Simulation summary

Compound & Symmetry & Method & Volume [Å³ per atom] & measured \\
\hline
La4Pd3Sn & Pmm2 & r2SCAN & 27.4 & - \\
tetragonal Ti$_{2}$AgSi$_{2}$ & P4/mbm & r2SCAN & 15.3 & - \\
ZrTaNi6 & Pmma & r2SCAN & 12.4 & - \\
monoclinic AgGeSiP$_{3}$ & Cm & HSE06 & 20.1 & - \\
monoclinic Zr$_{8}$C$_{4}$O$_{3}$ & C2/m & PBEsol & 13.1 & - \\
hexagonal Ti$_{10}$Ge$_{3}$As$_{3}$ & P$\bar{6}$2m & LDA & 15.1 & - \\
NASICON-type PbTi$_{4}$(PO$_{4}$)$_{6}$ & - & r2SCAN+rVV10 & 12.8 & - \\
tetragonal K$_{2}$HgO$_{2}$ & I4/mmm & r2SCAN+rVV10 & 20.6 & volume 21.42 Å³/atom (diffraction) \\
tetragonal Ti$_{3}$Fe$_{2}$Be & P4/mmm & r2SCAN & 12.6 & - \\
monoclinic Nb$_{2}$Te$_{2}$S & P2$_{1}$/m & r2SCAN & 23.1 & - \\
Mg2CdZn2Te5 & I-4m2 & r2SCAN+rVV10 & 31.5 & - \\
layered hexagonal MgMoN$_{2}$ & - & HSEsol & 9.3 & volume 9.68 Å³/atom (298 K, diffraction) \\
MgHgF4 & Cmc21 & r2SCAN+rVV10 & 12.3 & - \\
LiTaN2 & R-3m & r2SCAN & 10.4 & - \\
triclinic Sc$_{2}$Si$_{3}$ & P$\bar{1}$ & r2SCAN & 17.1 & - \\
triclinic Li$_{4}$FeNbW$_{2}$O$_{12}$ & P1 & r2SCAN+U & 10.2 & - \\